How well do first-principles methods describe CeSI (Pbca)?

Volume. Calculations give 30.91 Å³/atom with r2SCAN+rVV10 and 28.92 Å³/atom with DFT-PBEsol. In the lab it is 30.90 Å³/atom (diffraction).

Density. Calculations give 5.724 g/cm³ with DFT-PBEsol and 5.36 g/cm³ with r2SCAN+rVV10. In the lab it is 5.31 g/cm³ (α, X-ray density), 5.36 g/cm³ (α, X-ray density) and 5.35 g/cm³ (α, 273 K, direct density measurement).